## 1T-MnTe2
vdW-DF-cx results
electronic DOS in a window of about ±0.2 eV centered on the Fermi energy: 0.525 states/eV per atom
avg. Fermi velocity v_F: 4.857 10⁵ m/s
spin polarisation near the Fermi level: 36.93 %
G_VRH: 17.12 GPa
modulus of elasticity (Hill average): 45.14 GPa
c11: 73.70 GPa

## TaTi2Se6 (C2/m), ε_biax = -2.4% in the (001) plane
r2SCAN+SOC results
electronic DOS in a window of about ±0.2 eV centered on the Fermi energy: 0.404 states/eV per atom

## hexagonal close-packed Ni, ε_biax = -2% in the (10-10) plane
r2SCAN results
electronic DOS in a window of about ±0.2 eV centered on the Fermi energy: 1.736 states/eV per atom
avg. Fermi velocity v_F: 2.272 10⁵ m/s
spin polarisation near the Fermi level: -83.69 %
largest local spin magnetic moment μ_spin: 0.738 Bohr magnetons
strain energy E_s: 12.36 meV/atom
mean in-plane stress σ_∥ (positive = tensile): -8.043 GPa
observed: unstrained Ni (Fm-3m): ordered moment = 0.6 μB (for Ni, reduced to saturation at 0 K)

## Nb2NiAs (P21/m)
HISS results
electronic DOS in a window of about ±0.2 eV centered on the Fermi energy: 0.393 states/eV per atom